Computed values

According to a test of r2SCAN+U's magnetic order (no splitting calculated), SrFe3O4 (space group Pm-3n) has a HSE06 mean altermagnetic band splitting of 0.000 eV. At the r²SCAN level, CaEuBe3O5 (space group P3) (remark: the magnetic order is undecided) shows a net magnetic moment μ of 0.7 μB/atom. According to r²SCAN, Ba2La2Cu2ZnSiO10 (space group Aea2) has a ΔHf of -2.5 eV/atom. At the HSE06 level, Mo2SiSe6 (space group P2) shows a calculated lowest direct bandgap of 1.88 eV. According to r2SCAN+U, RbVBr3 (space group P63/mmc) has a ΔHf of -1.6 eV/atom. According to r2SCAN+U, NaCr2F6 (space group No. 4) has a cell volume per atom of 13 Å3/atom. At the r2SCAN+D4 level, Ge2O3Br2 (space group R-3) shows a calculated lowest direct bandgap of 3.94 eV. According to r²SCAN, InPO4·H2O (space group No. 2) has a mass per unit volume of 4.07 g/cm^3, an energy relative to competing phases of -3 meV/atom and an atomisation energy per atom of 4.60 eV/atom. When InPO4·H2O (P-1) is measured, the density is 4.088 g/cm³ (triclinic, calculated from X-ray cell). At the r²SCAN level, Y2NbBe4S (space group No. 166) shows a net magnetic moment μ of 0.0 μB/atom. According to r2SCANh, CsLiS (space group P63/mmc) has a calculated band-gap energy of 3.3 eV. At the PBEsol level, Na2SnS3 (space group C2/m) shows a net magnetic moment μ of 0.0 μB/atom. According to r2SCAN+rVV10, Tl2InAlSe4 (space group No. 121) has a mass per unit volume of 6.68 g/cm^3, an energy relative to competing phases of 2 meV/atom and an atomisation energy per atom of 3.51 eV/atom. At the DD-r2SCANH with spin-orbit coupling level, LiLaS2 (space group No. 156) shows a calculated band-gap energy of 4.5 eV. At the r²SCAN level, NpCo2Si2 (space group I4/mmm) shows a maximum on-site magnetic moment of 3.50 μ_B, a μ_0M_s of 0.00 T, a magnitude of the spin polarization at the Fermi level of 0.0 % and a magnetic energy difference ΔE = E_other − EFM (lowest-energy other order) of -15 meV per magnetic atom. According to r²SCAN, enargite-type Cu3SbS4 has a cell volume per atom of 19 Å3/atom. In the lab, Cu3SbS4 (I-42m) shows a volume of 19.49 Å³/atom (diffraction). According to HSE06, Ca3O(OH)4 (space group No. 164) has a calculated lowest direct bandgap of 5.62 eV. According to r2SCAN+rVV10, Cs2PbO3 (space group Cmcm) has a cell volume per atom of 22 Å3/atom. At the HSEsol level, SrAgSF (space group No. 129) shows a calculated band-gap energy of 2.3 eV. According to r²SCAN, Sc3In (space group No. 59) has a maximum on-site magnetic moment of 0.45 μ_B, a μ_0M_s of 0.24 T, a magnitude of the spin polarization at the Fermi level of 18 % and a magnetic energy difference ΔE = E_other − EFM (lowest-energy other order) of 12 meV per magnetic atom. In experiments on Sc3In (P63/mmc), the ordered moment is 0.066 μB (for Sc, magnetisation). In experiments on Sc3In (hexagonal, P63/mmc), the saturation moment per atom is 0.045 μB. According to PBE, LuNi (space group No. 194) has a calculated band-gap energy of 0.0 eV. At the r2SCAN+rVV10 level, PbPtCl6 (space group No. 148) shows a ΔHf of -0.9 eV/atom. At the HSE06+D3 level, SO3I2Cl (space group No. 12) shows a net magnetic moment μ of 0.0 μB/atom. According to r²SCAN, Th2Ta3O11 (space group No. 8) (remark: the magnetic order is undecided) has a maximum on-site magnetic moment of 0.28 μ_B, a μ_0M_s of 0.05 T and a magnetic energy difference ΔE = E_other − EFM (lowest-energy other order) of 1 meV per magnetic atom. According to PBEsol+DMFT at 600 K with a fixed double counting, paramagnetic, RbCaFe4P4 (space group No. 123) has a DMFT bandgap Eg in the PM phase of 0.0 eV, a DMFT quasiparticle mass enhancement m*/mb of 1.7, a γ_DMFT per f.u. of 29.8 mJ/(mol K²), a largest DMFT instantaneous on-site magnetic moment (z component) of 1.84 μ_B and a maximum persistent local magnetic moment along one axis in the paramagnetic state (DMFT) of 0.5 μ_B.